Computed values

According to SevenNet-l3i5 (machine-learned potential), LaAuSe2 (Pnnm) has a volume of 30 Å3/atom.
At the GGA-PBEsol level, lanthanum fluorosulfide (R-3m) shows a volume of 23 Å3/atom. In the lab, LaSF (P4/nmm) shows a volume of 19.09 Å³/atom (diffraction).